Calculated properties

- beta-copper monochloride: r²SCAN+D3(BJ) V/N 18.9 A^3/atom [measured: volume 21.25 Å³/atom (diffraction)]
- ordered AlP₀.₂₅As₀.₇₅ (Amm2, No. 38): r²SCAN+rVV10 longitudinal wave speed c_L in a polycrystal 6.465 km/s, polycrystalline transverse sound velocity 3.681 km/s, θ_D from the mean sound velocity 433.9 K
- CaCu3Os4O12 (Im-3): MACE-MPA-0 (machine-learned potential) V/N 10.7 A^3/atom
- Nd₂PdO₄ (I4/mmm, No. 139): LDA magnetic moment 0.81 μ_B/atom
- SrC₂N₂S₂ (C2/c, No. 15), -1.6% uniaxial deformation along [010]: PET-OMat-S (machine-learned potential) energy relative to the unstrained structure 0.502 meV atom⁻¹, uniaxial normal stress (compression negative) -0.452 GPa
- In2TaNbP4Cl4, sheet: HSE06@PBE (remark: doubtful) CBM depth below vacuum 5.57 eV
- ordered MnTe₀.₇₅Se₀.₂₅ (Pm-3m, No. 221): SevenNet-l3i5 (machine-learned potential) (remark: not the ground state; without LO-TO splitting) top zone-centre optical mode 179 cm-1
- Cs₂CuCrF₆ (I4/mmm, No. 139): PBE+U lattice constant a 6.823 angstrom, c-axis length 7.839 angstrom
- WMoSeSTe₂ (P3m1, No. 156), +1.6% uniaxial deformation along [11-20]: rev-vdW-DF2 V/N 22.2 A^3/atom
- rubidium tantalate (Amm2, No. 38): HSE calculated band-gap energy 3.79 eV
- ordered Si₀.₅Ge₀.₅ (Pmma, No. 51), (001) plane strained biaxially by +0.5%: Tersoff (force field) lowest zone-center optical phonon frequency (negative if imaginary) 179.0 cm-1
- RuPtPdNi (Pmmm, No. 47), shear strain of +1.5% between the [001] and [010] directions: GGA-PBEsol (remark: doubtful) average Fermi velocity 3.003 10⁵ m/s